DFT results

## monoclinic BiNbO4 (C2/c)
MACE-MPA-0 (machine-learned potential) results
mean atomic volume: 13.6 Å^3/atom
measured: BiNbO4 (P-1): volume 13.55 Å³/atom (diffraction)

## orthorhombic Sc2Se2Te (Immm), under biaxial strain of +1% in the (100) plane
PET-OMat-S (machine-learned potential) results
mean atomic volume: 27.6 Å^3/atom

## tetragonal In3Ga2AlAs6 (P-4m2)
r2SCAN results
mean atomic volume: 25.5 Å^3/atom

## rhombohedral Pb4CdSTe4 (R-3m), at a pressure of 6 GPa
CAM-B3LYP results
mean atomic volume: 29.2 Å^3/atom

## InAlS3 (Cc)
PET-MAD-S 1.6 (machine-learned potential) results
mean atomic volume: 24.4 Å^3/atom

## orthorhombic SrMgZn2F8 (Cmmm)
r2SCAN results
mean atomic volume: 13.0 Å^3/atom

## Sn3Ge2Si3 (P3m1), at 0.5 GPa
PBEsol results
mean atomic volume: 25.5 Å^3/atom

## Sc6Sn2SiTe3 (C2/m), at 0.5 GPa
r2SCAN results
mean atomic volume: 24.7 Å^3/atom

## monoclinic BaAs2Bi (C2/m)
CAM-B3LYP results
mean atomic volume: 32.5 Å^3/atom

## rhombohedral ScCdInO4 (R3m)
MACE-MPA-0 (machine-learned potential) results
mean atomic volume: 14.2 Å^3/atom

## monoclinic Pt4SiGe3 (Cm)
PET-OMAD-S (machine-learned potential) results
mean atomic volume: 16.8 Å^3/atom

## tetragonal BaMg2CdGa (I4mm)
AM05 results
mean atomic volume: 26.9 Å^3/atom